Calculated properties

wolframite NbInO₄, (001) surface plane, 10.4 Å thin film by PBE -> CBM depth below vacuum 4.20 eV
ordered Cd₀.₂Hg₀.₈S (Imm2) by PBEsol -> calculated band gap 0.00 eV
δ′-NbN (P6₃/mmc), (11-20) surface plane, 9.0 Å thin film by r2SCAN+D3(BJ) -> surface energy 3.35 J m⁻²
Heusler Ni₂MnSb, aluminum-on-nickel substitution, 1/16 substitution by PBEsol -> near-Fermi-level density of states (DOS, window half-width ≈ 0.4 eV) 0.535 states/eV per atom, spin polarisation in the vicinity of the Fermi level -13.13 %, net spin magnetisation per cell 30.6 μ_B, maximum site-projected spin moment 3.509 μ_B
W2MoS3Se3 (Cm), sheet, 1 layer by PBE+D3(BJ) (remark: doubtful) -> conduction-band effective mass 0.54 mₑ
2H-MoTe₂ (P6₃/mmc) by GLLB-SC -> conduction-band effective mass 0.49 mₑ
Sn₄Pt₃PdTi₄ (P-43m) by rSCAN -> atomic volume 19.7 A^3/atom
Ta₂O₅ (Cmmm), (010) surface plane, 13.0 Å thin film by vdW-DF-cx -> calculated band gap 0.85 eV; vs measured: bulk Ta2O5 (Amm2): band gap = 4.0 eV (powder, diffuse reflectance)
MoSeTe (Pm), two-dimensional crystal, layer count 1 by PBE+D3(BJ) -> CBM depth below vacuum 3.65 eV
WNbS₂Te₂ (P-6m2) by rev-vdW-DF2 -> bulk elastic modulus 41 GPa
Sb6STe8 (C2/m) by PET-OMat-S+D3(BJ) (machine-learned potential) -> Voigt–Reuss–Hill shear modulus 15.12 GPa, isotropic Young's modulus in the Voigt–Reuss–Hill (VRH) scheme 37.96 GPa, Poisson's ratio from the Hill-averaged bulk and shear moduli 0.256
cubic BP, (110) surface plane, 8.0 Å thin film by r²SCAN -> CBM depth below vacuum 5.08 eV